formula	space group	system	lab value	theory	remark	result
(1 1 0) AlSc₂Zn surface	Fm3̄m, cubic	t_film = 9.4 Å	-	PBEsol	doubtful	density of states within about 0.2 eV of the Fermi level 0.895 states/eV per atom
N₂TaTi₂W	P4mm, tetragonal	-	-	PET-MAD-S 1.6 (machine-learned potential)	-	shear modulus (Hill average) 82.75 GPa; Young's modulus (Hill average) 216.9 GPa; elastic constant C11 348.3 GPa; elastic constant C12 203.4 GPa; elastic constant C13 165.6 GPa; elastic constant C33 167.6 GPa
(112̄0) ordered Zr₀.₅Ti₀.₅Ge surface	P6̄m2, hexagonal	t_film = 5.9 Å	-	LDA	-	work function 4.2 eV
I₂Pb	P6₃mc, hexagonal	atomically thin sheet, 4 monolayers	-	RPBE+D3	-	electron affinity 3.4 eV
HfN₂Sc	P4/mmm, tetragonal	-	-	AM05	-	density of states within about 0.4 eV of the Fermi level 0.200 states/eV per atom; highest zone-centre vibration of the computed cell 523.9 cm⁻¹
ordered SnS₁.₂₅Te₀.₂₅Se₀.₅	Cm, monoclinic	-	-	r²SCAN	-	lattice constant a 13.06 Å; lattice constant b 7.614 Å; lattice constant c 7.578 Å
As₅Ga₆Sb	P1, triclinic	neutral Va_As center (site 5 of 5), supercell size: 24 atoms, reference: pure elements	-	rSCAN	doubtful: it includes the strain energy of another functional's geometry	formation energy 3.3 eV
Pt₂S₆Sn	P3̄m1, trigonal	neutral S_Sn center, supercell size: 36 atoms, reference: pure elements	-	SevenNet-0+D3(BJ) (machine-learned potential)	-	formation energy 2.8 eV
4H-S₂Sn	-	atomically thin sheet, 4 monolayers	bulk S2Sn (CdI2 type (C6), P-3m1): smallest direct gap 2.88 eV (direct transition, optical absorption)	PBEsol+D3(BJ)	-	calculated smallest direct gap 1.503 eV
C₃Ge₂Si₄Sn	Cm, monoclinic	Al_Si center (site 4 of 4), 1 out of 12	-	PBEsol	-	substitution energy 0.1 eV
hexagonal TeZn	P6₃mc, hexagonal	neutral Oᵢ center, 36-atom supercell	TeZn (P63mc): band gap 2.3 eV (nanostructure, micro-photoluminescence of single nanowires at room temperature)	PBEsol	-	calculated widest gap near the Fermi level 1.293 eV; calculated gap between filled and empty levels 1.293 eV
(0 1 0) N₂TaW surface	Pmc2₁, orthorhombic	t_film = 17.5 Å	-	PW91	-	work function 4.4 eV
(0001) hexagonal close-packed Tc surface	-	t_film = 13.2 Å	-	PBEsol	-	surface energy 2.6 J/m²
GaInO₃	P6₃/mmc, hexagonal	N_O center (3-fold site), 1 out of 18	-	PBEsol	-	net spin moment of the cell 1 μB; largest spin moment on one atom 0.300 μB
FeB-type TiSi	Pnma	(100) surface, 9.7 Å film	-	optB86b-vdW	-	density of states within about 0.2 eV of the Fermi level 0.573 states/eV per atom
F₁₂MnSb₂	-	Sn_Sb center in a sheet, with 25% tin	-	HSE06	doubtful	ionization potential 10.4 eV